{"compound": "KGeH3", "space_group": "Cm", "method": "r2SCAN+rVV10", "volumetric mass density [g/cc]": 2.18, "formation energy with respect to competing phases [meV atom⁻¹]": 24, "atomisation energy per atom [eV atom⁻¹]": 2.57}
{"compound": "CuTe", "space_group": "F-43m", "system": "compare: structure", "method": "PBEsol", "V0 (PBEsol) [Å3/atom]": 24.22, "formation energy calculated with the PBEsol functional [eV atom⁻¹]": 0.021, "observed": "CuTe (Pmmn): volume 21.37 Å³/atom (diffraction), formation enthalpy -6 kcal/mol, or -0.13 eV/atom (298 K)"}
{"compound": "Na2GeTeO6", "space_group": "No. 163", "system": "temperature: 300", "method": "r2SCAN", "fractional four-phonon contribution to the inverse lifetime of heat-carrying phonons at 300 K from Boltzmann transport theory at the r2SCAN level [%]": 8, "Λ at κ_cum/κL = 0.5 (r2SCAN phonon BTE, 300 K) [nm]": 33.5}
{"compound": "RaAc2Sn3O10 (radium actinium tin oxide)", "space_group": "No. 123", "method": "HSE06", "E_f [eV atom⁻¹]": -2.35}
{"compound": "intermetallic Th2ReTc2Al", "space_group": "No. 63", "method": "anisotropic Eliashberg theory in r2SCAN", "anisotropic Eliashberg Tc (r2SCAN) [K]": 4.4}
{"compound": "RhNbO4", "space_group": "I41md", "method": "r2SCAN+rVV10", "static dielectric constant": 36.9}
{"compound": "CsIrPtAs2", "space_group": "I-4m2", "method": "r2SCAN", "calculated VBM–CBM gap [eV]": 0.00}
{"compound": "β-TeO2", "space_group": "Pbca", "method": "an optimally tuned hybrid with spin-orbit coupling", "calculated VBM–CBM gap [eV]": 3.87, "observed": "optical gap 3.7 eV (optical absorption)"}
{"compound": "WSb2O6", "space_group": "No. 7", "method": "r2SCAN", "volume per atom [Å3/atom]": 14.3, "observed": "WSb2O6 (P-1): volume 14.04 Å³/atom (295 K, diffraction)"}
{"compound": "MoO3·H2O", "space_group": "No. 5", "method": "r2SCAN+rVV10", "calculated VBM–CBM gap [eV]": 2.16}
{"compound": "InTiTaO6", "space_group": "P42nm", "system": "temperature: 300, bands: hse06, carriers: holes, doping: 19", "method": "derived from HSE06 and from r2SCAN's bands fitted to HSE06's (with spin-orbit coupling)", "calculated band gap in the presence of spin-orbit coupling [eV]": 3.90}
{"compound": "ZnBeCl4", "space_group": "I-4", "method": "r2SCAN", "maximum thickness-shear mode (TSM) coupling k² [%]": 2.3, "largest thin-film transverse piezoelectric coefficient e31,f [C/m²]": 0.16, "maximum piezoelectric energy-harvesting FOM (e31,f)²/(ε_0ε_r) [GPa]": 0.5}
{"compound": "Na2Sr2Ti4VSi2O20P", "space_group": "No. 5", "method": "r2SCAN", "E_f [eV atom⁻¹]": -3.06}
{"compound": "ordered LuW0.5Mo0.5N3", "space_group": "No. 7", "method": "r2SCAN+rVV10", "volume per atom [Å3/atom]": 11.6}
{"compound": "Th2MoC2", "space_group": "P21/m", "method": "r2SCAN", "volumetric mass density [g/cc]": 10.48, "formation energy with respect to competing phases [meV atom⁻¹]": 73, "atomisation energy per atom [eV atom⁻¹]": 6.83, "total DOS at the Fermi energy [per eV per atom]": 0.58}
{"compound": "Lu2RuZn", "space_group": "Amm2", "method": "r2SCAN", "volume per atom [Å3/atom]": 20.3}
{"compound": "InCl3 (indium chloride)", "space_group": "No. 12", "method": "optB86b-vdW", "volume per atom [Å3/atom]": 26.7}
{"compound": "intermetallic BaAc3Au4", "space_group": "No. 6", "method": "r2SCAN+rVV10", "volumetric mass density [g/cc]": 10.96, "formation energy with respect to competing phases [meV atom⁻¹]": 20, "atomisation energy per atom [eV atom⁻¹]": 4.45, "total DOS at the Fermi energy [per eV per atom]": 0.83}
{"compound": "NpHfN2 (neptunium hafnium nitride)", "space_group": "No. 166", "method": "r2SCAN", "volume per atom [Å3/atom]": 13.2}
{"compound": "intermetallic CaPd2Au", "space_group": "No. 123", "method": "r2SCAN", "E_f [eV atom⁻¹]": -0.64}
{"compound": "SrRhP (strontium rhodium phosphide)", "space_group": "No. 194", "method": "r2SCAN", "volumetric mass density [g/cc]": 5.71, "atomisation energy per atom [eV atom⁻¹]": 4.58, "total DOS at the Fermi energy [per eV per atom]": 0.958}
{"compound": "BeAl3ThO3(BO3)3", "space_group": "R32", "method": "r2SCAN", "volume per atom [Å3/atom]": 9.4}
{"compound": "intermetallic La5Mg", "space_group": "No. 65", "method": "PBEsol", "volumetric mass density [g/cc]": 6.18, "total DOS at the Fermi energy [per eV per atom]": 1.33}
{"compound": "CdSiN2", "space_group": "No. 122", "method": "r2SCAN", "E_f [eV atom⁻¹]": -0.73}